First-principles data

- rhombohedral Al2Ga2P3Sb (space group No. 160), +4.5% shear strain between [0001] and [1-100]: HSE06 (remark: without LO-TO splitting) top zone-centre optical mode 452 cm-1
- orthorhombic CdMg2Se2Te (space group No. 36), -3% uniaxial strain along [100], other dimensions held: PBEsol (remark: without LO-TO splitting) top zone-centre optical mode 298 cm-1
- cubic MgO (space group No. 225), +4.5% shear strain between [001] and [110]: r2SCAN+D3(BJ) (remark: without LO-TO splitting) top zone-centre optical mode 414 cm-1 [experiment: unstrained MgO (rocksalt, Fm-3m): highest zone-centre phonon = 401 cm⁻¹ (powder, IR absorption)]
- ScGaAl2N4 (space group P-42m): PBEsol (remark: without LO-TO splitting) top zone-centre optical mode 699 cm-1
- trigonal Cd3BeSeTe3 (space group No. 156): PET-OMAD-S+D3(BJ) (machine-learned potential) (remark: without LO-TO splitting) top zone-centre optical mode 463 cm-1
- trigonal Mo2VS3Se3 (space group No. 156): rVV10 (remark: without LO-TO splitting) top zone-centre optical mode 366 cm-1
- BaGaH5 (space group F-43m): HSE06 (remark: without LO-TO splitting) top zone-centre optical mode 1841 cm-1
- rhombohedral TaAgO3 (space group No. 148): r²SCAN (remark: without LO-TO splitting) top zone-centre optical mode 775 cm-1
- RbNaCaH4 (space group I4mm): PBEsol (remark: without LO-TO splitting) top zone-centre optical mode 1280 cm-1
- YGe3 (space group Pm-3m): LDA (remark: without LO-TO splitting) top zone-centre optical mode 206 cm-1
- trigonal Cs3ClI2 (space group No. 164): r²SCAN (remark: without LO-TO splitting) top zone-centre optical mode 112 cm-1
- orthorhombic Sn2PtCdO6 (space group No. 65), +1.5% uniaxial strain along [001]: MACE-MPA-0 (machine-learned potential) (remark: without LO-TO splitting) top zone-centre optical mode 626 cm-1
- rhombohedral MgTe (space group No. 160): PBEsol (remark: without LO-TO splitting) top zone-centre optical mode 274 cm-1
- RuS2 (space group P42/mnm): MACE-MPA-0 (machine-learned potential) (remark: without LO-TO splitting) top zone-centre optical mode 380 cm-1
- cubic Mg2SiSe4 (space group No. 227): PBEsol (remark: without LO-TO splitting) top zone-centre optical mode 385 cm-1
- rhombohedral Ga2In5N5As2 (space group No. 160), at 3 GPa: r²SCAN (remark: without LO-TO splitting) top zone-centre optical mode 630 cm-1
- tetragonal Ga3Cu2Ta (space group No. 123): PBEsol (remark: without LO-TO splitting) top zone-centre optical mode 208 cm-1
- tetragonal ZnCuY2As2O2 (space group No. 115), +2.4% biaxial strain in the (110) plane: PBEsol (remark: without LO-TO splitting) top zone-centre optical mode 543 cm-1
- Zr3Ti3Ge2As (space group P-62m), +2% biaxial strain in the (0001) plane: PET-MAD-S 1.6 (machine-learned potential) (remark: without LO-TO splitting) top zone-centre optical mode 277 cm-1
- TiTaMnNi (space group F-43m), +0.5% biaxial strain in the (001) plane: HSE06 (remark: without LO-TO splitting) top zone-centre optical mode 268 cm-1
- AlB3P2Sb2 (space group Cmm2), at 12 GPa: r²SCAN (remark: without LO-TO splitting) top zone-centre optical mode 689 cm-1
- rhombohedral SrCO3 (space group No. 160): PBEsol (remark: without LO-TO splitting) top zone-centre optical mode 1426 cm-1 [experiment: SrCO3 (Pnma): highest zone-centre phonon = 1546 cm⁻¹ (298 K, Raman spectroscopy)]
- cubic OsBaO3, at 16 GPa: BEEF-vdW (remark: without LO-TO splitting) top zone-centre optical mode 650 cm-1
- Ag2Ru5 (space group I4/mmm): MACE-MPA-0 (machine-learned potential) (remark: without LO-TO splitting) top zone-centre optical mode 185 cm-1